LaCu₄P₃ in P4/mmm, neutral copper monovacancy, 32-atom supercell by r2SCAN => mean outward shift of the defect site's first shell of neighbours -0.029 Å, largest shift of a host atom 0.072 Å
GeS2 in Fdd2 by PBEsol => energy of formation -0.35 eV per atom [experiment: GeS2 (P21/c): formation enthalpy -125 kJ/mol (at 298 K, by fluorine bomb calorimetry)]
Ca2LaRuO6 in R-3, Ir substituting for Ru, 1 in 4 by B1WC (remark: doubtful) => calculated widest gap near the Fermi level 0.664 eV
Rb₂PtAs₂(1 0 0) slab in Cmcm, 9.9 Å thick layer by PBEsol (remark: doubtful) => work function 2.69 eV
CsCdTlCl₆(112̄0) slab in P312, 10.2 Å thick layer by HSE06 => calculated smallest direct gap 3.398 eV
LaIrSb(101̄0) slab in P6̄2m, 12.9 Å thick layer by r2SCAN => work function 2.74 eV
BaBi2O6 in P-31m, (11-20) surface, 5.6 Å film by r2SCAN => surface energy 0.87 J/m²
LaCo₂AsN(1 0 0) slab in Cmcm, 7.5 Å thick layer by r2SCAN+rVV10 => work function 3.67 eV
CaLa₂HfO₆(0 1 0) slab in P2₁/c, 6.0 Å thick layer by HSE06 => mean distance to the nearest neighbour 2.115 Å, distance between the film's outermost nuclei 5.115 Å, shortest distance between two atoms 1.944 Å
Sr3Ca4, (101) film, about 9 Å thick ({710} on the underlying cubic axes) by PBEsol => calculated band gap 0.00 eV
Ta₁₁Ru(0 0 1) slab in Immm, 20.6 Å thick layer by PBEsol => work function 4.83 eV
Al₄N₂PAs(112̄0) slab in P3m1, 5.3 Å thick layer by HSE06 => electron affinity 3.48 eV
SrAuZn₃(1 0 0) slab in I4mm, 8.5 Å thick layer by HISS => calculated band gap 0.00 eV
Ge₄SSe₃ in P2₁, antimony substituting for selenium (site 1 of 3), site fraction 1/12 by rVV10 => substitution energy 1.57 eV
Hf₄TiN₅(1 0 0) slab in I4/m, 10.6 Å thick layer by r2SCAN => work function 2.31 eV
SrBeF₄ in P2₁/c, copper substituting for beryllium, site fraction 1/8 by r2SCAN => net spin moment of the cell 1 μB, largest spin moment on one atom 0.763 μB
Ba₃Mg₂ in P4/mmm by PET-OMAD-S (machine-learned potential) => volume 43.1 Å³ per atom
LaPdSb₂, slab cut parallel to the (100) plane, thickness t ≈ 9 Å by r2SCAN => calculated band gap 0.00 eV
Pt₅Zn₃ in Cmmm by r2SCAN => energy of formation -0.49 eV per atom
Zr4N3 in I4/mmm, (100) surface, 11.4 Å film by PBEsol => density of states within about 0.2 eV of the Fermi level 0.525 states/eV per atom
Y₄Cu₃AgSe₈ in P3m1 by PBEsol => hole mass (harmonic mean over directions) 0.314 m_e, energy of mixing from YCuSe2 and YAgSe2 in the P3m1 structure 4.881 meV/atom
Pt₂CuAl in P4/mmm, tin substituting for aluminum, site fraction 1/8 by r2SCAN => lattice constant a 3.976 Å, lattice constant c 3.538 Å, mean distance from the doped site to its 12 nearest neighbours 2.764 Å, change in volume per atom 1.703 %
Ir₃Pt in P4/mmm, palladium substituting for platinum, site fraction 1/8 by HSE06 => density of states within about 0.4 eV of the Fermi level 0.833 states/eV per atom
Sr₂Ta₂O₇ in Cmcm, yttrium substituting for strontium (12-fold site), site fraction 1/8 by PBEsol => calculated widest gap near the Fermi level 3.078 eV, calculated gap between filled and empty levels 0.000 eV [experiment: undoped Sr2Ta2O7 (Cmcm): band gap 4.6 eV]